Ca2BN2F (Pnma): calculated and measured properties

Density. Calculations give 2.76 g/cm³ with r2SCAN. In the lab it is 2.745 g/cm³ (orthorhombic, from X-ray cell).

Volume. Calculations give 13.88 Å³/atom with PET-MAD-S 1.6 (machine-learned potential), 13.84 Å³/atom with r2SCAN, 13.61 Å³/atom with PBEsol, 13.72 Å³/atom with r2SCAN+D4 and 13.95 Å³/atom with HSE06. Measurements give 13.91 Å³/atom (diffraction).